- rhombohedral Co1 Mo2 Ru1 Ta4 (space group R-3m, No. 166), -1% isotropic strain within the (0001) plane: GGA-PBEsol length of lattice vector a 4.403 Å, cell parameter along the c axis 21.97 Å, density ρ 14.53 g/cm^3, average nearest-neighbor distance 2.699 Å, shortest Co–X distance (X in the first shell) 2.695 Å, maximum first-shell bond length around cobalt 2.722 Å
- trigonal C5 Hf2 Si3 (space group P3m1, No. 156), +3% isotropic strain within the (11-20) plane: GGA-PBEsol (remark: without LO-TO splitting) top zone-centre optical mode 814 1/cm
- orthorhombic Ba2 O18 Sr1 V6 (space group C222, No. 21): PBE+U formation energy -2.7 eV/atom
- rhombohedral H4 Sc1 Ti1 (space group R-3m, No. 166): r²SCAN density of electronic states g(E) within roughly 0.2 eV on either side of the Fermi level 0.296 states/eV per atom
- hexagonal octalithium stannate (space group P63cm, No. 185): GGA-PBEsol bulk modulus B_0 74 GPa
- trigonal Bi2 Ti1 Zn1 (space group P3m1, No. 156): PBE+SOC (remark: doubtful: the gap is so narrow that the bands may be crossed or inverted) calculated lowest direct band-gap energy E_dir 0.558 eV
- tetragonal Ba2 Hf1 O6 Pb1 (space group P4/mmm, No. 123): r2SCAN+SOC electron effective mass 0.22 m_e
- Si7C (space group P-43m): TPSS calculated band gap E_g 0.0 eV
- ScPd3 (space group Pm-3m), on the lattice of LaPd3: GGA-PBE c44 40.91 GPa, Poisson's ratio (Hill) 0.261, v_L (polycrystal) 3.566 km s⁻¹, polycrystalline shear wave velocity 2.027 km s⁻¹, Debye temperature from elastic constants 251.7 K
- monoclinic Mo1 S2 Se2 W1 (space group Cm, No. 8), +1.2% strain applied along the [001] axis: rVV10 calculated band gap E_g 0.7 eV; vs experiment: Mo1 S2 Se2 W1 (alloy, P63/mmc): optical gap 1.74 eV (nanostructure, UV-Vis absorbance)
- rhombohedral Ge1 Sb2 Se2 Te2 (space group R-3m, No. 166), -3% isotropic strain within the (0001) plane: r²SCAN atomic volume 27 Å3/atom
- orthorhombic silicon(IV) selenide (space group Ibam, No. 72): PBE+D3(BJ) static dielectric constant κ 7